{"formula": "AgAlSSe", "sg": "R3m", "case": "biaxially strained by +1.5% in the (0001) plane", "xc": "revPBE+D3(BJ)", "remark": "without LO-TO splitting", "highest-frequency Γ mode without LO–TO splitting [cm⁻¹]": 547}
{"formula": "GeN₄Si₂", "sg": "R3m", "xc": "PBEsol", "remark": "without LO-TO splitting", "highest-frequency Γ mode without LO–TO splitting [cm⁻¹]": 931}
{"formula": "Sb₂Se₂Te", "sg": "R-3m", "case": "biaxially strained by +3% in the (0001) plane", "xc": "LDA", "remark": "without LO-TO splitting", "highest-frequency Γ mode without LO–TO splitting [cm⁻¹]": 184}
{"formula": "Sb₂Te₃", "sg": "R-3m", "xc": "LDA", "remark": "without LO-TO splitting", "highest-frequency Γ mode without LO–TO splitting [cm⁻¹]": 167, "measured": "highest zone-centre phonon 165 cm⁻¹ (rhombohedral, Raman spectroscopy)"}
{"formula": "intermetallic KYCu₁₀", "sg": "P6/mmm", "xc": "PET-OMAD-S (machine-learned potential)", "remark": "without LO-TO splitting", "highest-frequency Γ mode without LO–TO splitting [cm⁻¹]": 281}
{"formula": "ScAlO₃ (scandium aluminum oxide)", "sg": "R3c", "case": "external pressure of 2 GPa", "xc": "PBEsol", "remark": "without LO-TO splitting", "highest-frequency Γ mode without LO–TO splitting [cm⁻¹]": 712}
{"formula": "AlO₇Si₂Y", "sg": "C2/m", "xc": "PBE", "remark": "without LO-TO splitting", "highest-frequency Γ mode without LO–TO splitting [cm⁻¹]": 999}
{"formula": "ZrTaNbN₃ (zirconium tantalum niobium nitride)", "sg": "Imm2", "xc": "PET-OMAD-S (machine-learned potential)", "remark": "without LO-TO splitting", "highest-frequency Γ mode without LO–TO splitting [cm⁻¹]": 611}
{"formula": "Mg2CdZnO4", "sg": "P4/mmm", "xc": "LDA", "remark": "without LO-TO splitting", "highest-frequency Γ mode without LO–TO splitting [cm⁻¹]": 588}
{"formula": "SbTeTh", "sg": "P4/nmm", "xc": "r²SCAN", "remark": "without LO-TO splitting", "highest-frequency Γ mode without LO–TO splitting [cm⁻¹]": 148}
{"formula": "SrSnNb₂O₆ (strontium tin niobium oxide)", "sg": "P4/mmm", "xc": "MACE-MPA-0 (machine-learned potential)", "remark": "without LO-TO splitting", "highest-frequency Γ mode without LO–TO splitting [cm⁻¹]": 593}
{"formula": "intermetallic Co₃Fe", "sg": "C2/m", "xc": "EAM (force field)", "remark": "without LO-TO splitting", "highest-frequency Γ mode without LO–TO splitting [cm⁻¹]": 307}
{"formula": "InAlSb₂ (indium aluminum antimonide)", "sg": "P-4m2", "xc": "r²SCAN", "remark": "without LO-TO splitting", "highest-frequency Γ mode without LO–TO splitting [cm⁻¹]": 312}
{"formula": "intermetallic Fe₂Co₅Ni₃", "sg": "P3m1", "xc": "EAM (force field)", "remark": "without LO-TO splitting", "highest-frequency Γ mode without LO–TO splitting [cm⁻¹]": 310}
{"formula": "AlB₂N₃", "sg": "R3", "xc": "PBE", "remark": "without LO-TO splitting", "highest-frequency Γ mode without LO–TO splitting [cm⁻¹]": 1003}
{"formula": "GeP₇Zr₄", "sg": "Pm", "xc": "PET-MAD-S 1.6 (machine-learned potential)", "remark": "without LO-TO splitting", "highest-frequency Γ mode without LO–TO splitting [cm⁻¹]": 385}
{"formula": "WMoS₆ (tungsten molybdenum sulfide)", "sg": "Cmmm", "xc": "PET-OMAD-S (machine-learned potential)", "remark": "without LO-TO splitting", "highest-frequency Γ mode without LO–TO splitting [cm⁻¹]": 499}
{"formula": "AlAs₃Ga₃P", "sg": "Pm", "xc": "PBEsol", "remark": "without LO-TO splitting", "highest-frequency Γ mode without LO–TO splitting [cm⁻¹]": 412}
{"formula": "intermetallic AuInSn", "sg": "F-43m", "xc": "PBEsol", "remark": "without LO-TO splitting", "highest-frequency Γ mode without LO–TO splitting [cm⁻¹]": 115}
{"formula": "Na₃SSe₅Y₃", "sg": "Cm", "case": "external pressure of 1 GPa", "xc": "r²SCAN", "remark": "without LO-TO splitting", "highest-frequency Γ mode without LO–TO splitting [cm⁻¹]": 248}
{"formula": "CdMgSTe", "sg": "P3m1", "case": "biaxially strained by +2% in the (0001) plane", "xc": "PW91", "remark": "without LO-TO splitting", "highest-frequency Γ mode without LO–TO splitting [cm⁻¹]": 329}
{"formula": "In3AsSb2", "sg": "I-4m2", "xc": "MACE-MPA-0 (machine-learned potential)", "remark": "without LO-TO splitting", "highest-frequency Γ mode without LO–TO splitting [cm⁻¹]": 194}
{"formula": "CsTi₂P₂ (cesium titanium phosphide)", "sg": "I4/mmm", "xc": "PET-OMat-S (machine-learned potential)", "remark": "without LO-TO splitting", "highest-frequency Γ mode without LO–TO splitting [cm⁻¹]": 382}
{"formula": "Hf3MoN4", "sg": "Cmmm", "xc": "PBEsol", "remark": "without LO-TO splitting", "highest-frequency Γ mode without LO–TO splitting [cm⁻¹]": 562}
{"formula": "SnS2", "sg": "I-42d", "case": "+1.2% biaxial strain in the (001) plane", "xc": "PBE", "remark": "without LO-TO splitting", "highest-frequency Γ mode without LO–TO splitting [cm⁻¹]": 339, "measured": "unstrained SnS2 (P-3m1): highest zone-centre phonon 339 cm⁻¹ (single crystal, room-temperature far-infrared reflectivity)"}
{"formula": "NaMoS₃ (sodium molybdenum sulfide)", "sg": "Pm-3m", "case": "external pressure of 6 GPa", "xc": "MACE-MPA-0 (machine-learned potential)", "remark": "without LO-TO splitting", "highest-frequency Γ mode without LO–TO splitting [cm⁻¹]": 400}
{"formula": "AsNbSbTa", "sg": "Imm2", "xc": "PET-OMAD-S (machine-learned potential)", "remark": "without LO-TO splitting", "highest-frequency Γ mode without LO–TO splitting [cm⁻¹]": 273}
{"formula": "ScInGa2O6", "sg": "R3", "xc": "SevenNet-0 (machine-learned potential)", "remark": "without LO-TO splitting", "highest-frequency Γ mode without LO–TO splitting [cm⁻¹]": 613}
{"formula": "cubic InN", "case": "biaxially strained by +1% in the (111) plane", "xc": "PET-MAD-S 1.6 (machine-learned potential)", "remark": "without LO-TO splitting", "highest-frequency Γ mode without LO–TO splitting [cm⁻¹]": 453, "measured": "InN (F-43m): highest zone-centre phonon 457 cm⁻¹ (film, Raman scattering)"}
{"formula": "Hg₂Pb₆S₃Se₅", "sg": "Pm", "xc": "PET-OMAD-S (machine-learned potential)", "remark": "without LO-TO splitting", "highest-frequency Γ mode without LO–TO splitting [cm⁻¹]": 293}
{"formula": "CuAu-ordered AlAs₂Ga", "sg": "P-4m2", "case": "biaxially strained by +1% in the (001) plane", "xc": "PBE", "remark": "without LO-TO splitting", "highest-frequency Γ mode without LO–TO splitting [cm⁻¹]": 352}
{"formula": "orthorhombic RuTe₂", "case": "uniaxial [100] strain of +1.2%", "xc": "PET-MAD-S 1.6 (machine-learned potential)", "remark": "without LO-TO splitting", "highest-frequency Γ mode without LO–TO splitting [cm⁻¹]": 221, "measured": "unstrained RuTe2 (Pa-3): highest zone-centre phonon 247 cm⁻¹ (single crystal, 80 K, far-infrared reflectance peak)"}